{"formula": "As2 Ba1 Sc2", "sg": "I4/mmm, No. 139", "xc": "r²SCAN+rVV10", "average volume per atom [Å^3/atom]": 26.7}
{"formula": "Sr3Mg3Ga2", "sg": "Pnma", "xc": "DFT-r2SCAN", "average volume per atom [Å^3/atom]": 30.3}
{"formula": "Cs1 In1 Rb2 Sb2", "sg": "Ibam, No. 72", "xc": "r²SCAN+rVV10", "average volume per atom [Å^3/atom]": 44.3}
{"formula": "Au3 Hf5", "sg": "P4/mmm, No. 123", "xc": "DFT-r2SCAN", "average volume per atom [Å^3/atom]": 20.1}
{"formula": "Ag2 Au1 Ca4 In1", "sg": "R-3m, No. 166", "xc": "DFT-r2SCAN", "average volume per atom [Å^3/atom]": 25.3}
{"formula": "Ba2 O6 Pt1 Zn1", "sg": "Fm-3m, No. 225", "xc": "DFT-r2SCAN", "average volume per atom [Å^3/atom]": 13.3}
{"formula": "ErRhSi", "sg": "Pnma", "xc": "DFT-r2SCAN", "average volume per atom [Å^3/atom]": 17.5}
{"formula": "La2 Ni1 Sb4", "sg": "P-4m2, No. 115", "xc": "r²SCAN+rVV10", "average volume per atom [Å^3/atom]": 27.3}
{"formula": "Au1 In2 Li1 Se4", "sg": "I-42m, No. 121", "xc": "r²SCAN+rVV10", "average volume per atom [Å^3/atom]": 26.3}
{"formula": "MgAlF5", "sg": "Immm", "xc": "DFT-r2SCAN", "average volume per atom [Å^3/atom]": 11.3}
{"formula": "As1 Ir3 La8 Te4", "sg": "R-3m, No. 166", "xc": "r²SCAN+rVV10", "average volume per atom [Å^3/atom]": 30.6}
{"formula": "Na2CaHgF6", "sg": "R3", "xc": "DFT-r2SCAN", "average volume per atom [Å^3/atom]": 14.7}
{"formula": "Ce3NpZr2N6", "sg": "C2/m", "xc": "DFT-r2SCAN", "average volume per atom [Å^3/atom]": 14.4}
{"formula": "Au2 Ba2 Zn3", "sg": "C2/m, No. 12", "xc": "DFT-r2SCAN", "average volume per atom [Å^3/atom]": 24.9}
{"formula": "Pt1 Sb1 Sr1", "sg": "P63/mmc, No. 194", "xc": "r²SCAN+rVV10", "average volume per atom [Å^3/atom]": 26.7}
{"formula": "Li1 Sr8", "sg": "I4/mmm, No. 139", "xc": "DFT-r2SCAN", "average volume per atom [Å^3/atom]": 52.4}
{"formula": "Al3 Sc5", "sg": "P4/mmm, No. 123", "xc": "DFT-r2SCAN", "average volume per atom [Å^3/atom]": 20.8}
{"formula": "C8H16N2O12Se2V2", "sg": "P-1, No. 2", "xc": "r²SCAN+rVV10", "average volume per atom [Å^3/atom]": 9.7, "experiment": "volume 10.04 Å³/atom (100 K, diffraction)"}
{"formula": "Co1 Y4", "sg": "Fdd2, No. 43", "xc": "DFT-r2SCAN", "average volume per atom [Å^3/atom]": 29.5}
{"formula": "V3B3C", "sg": "Cmcm", "xc": "DFT-r2SCAN", "average volume per atom [Å^3/atom]": 8.5}
{"formula": "Ag2 Mn1 Se6 V2", "sg": "C2/m, No. 12", "xc": "DFT-r2SCAN", "average volume per atom [Å^3/atom]": 23.3}
{"formula": "Ge4 La2 Pd1 Pt1", "sg": "Amm2, No. 38", "xc": "DFT-r2SCAN", "average volume per atom [Å^3/atom]": 21.2}
{"formula": "Br6 K1 Pb1 Rh1", "sg": "P-31c, No. 163", "xc": "r²SCAN+rVV10", "average volume per atom [Å^3/atom]": 32.8}
{"formula": "Au1 Ca3 Sr1", "sg": "Cm, No. 8", "xc": "DFT-r2SCAN", "average volume per atom [Å^3/atom]": 37.2}
{"formula": "Al8 Cu4 Sr1", "sg": "I4/mmm, No. 139", "xc": "DFT-r2SCAN", "average volume per atom [Å^3/atom]": 15.5}
{"formula": "BaCu(SO4)2", "sg": "P-1", "xc": "DFT-r2SCAN", "average volume per atom [Å^3/atom]": 12.8}
{"formula": "Au1 Hf1 Nb1 Ti1", "sg": "P4mm, No. 99", "xc": "DFT-r2SCAN", "average volume per atom [Å^3/atom]": 18.3}
{"formula": "Ba1 Br4 Na2", "sg": "Cmcm, No. 63", "xc": "r²SCAN+rVV10", "average volume per atom [Å^3/atom]": 30.1}
{"formula": "Ni2 Ru1 Sc5", "sg": "I4/mcm, No. 140", "xc": "DFT-r2SCAN", "average volume per atom [Å^3/atom]": 18.4}
{"formula": "B4 Ca1 Ni6", "sg": "P-3m1, No. 164", "xc": "DFT-r2SCAN", "average volume per atom [Å^3/atom]": 11.7}
{"formula": "NiPd3Te2", "sg": "Ibam", "xc": "DFT-r2SCAN", "average volume per atom [Å^3/atom]": 18.1}
{"formula": "Al2 Br6 I2 Ti1", "sg": "C2/m, No. 12", "xc": "r²SCAN+U+rVV10", "average volume per atom [Å^3/atom]": 33.9}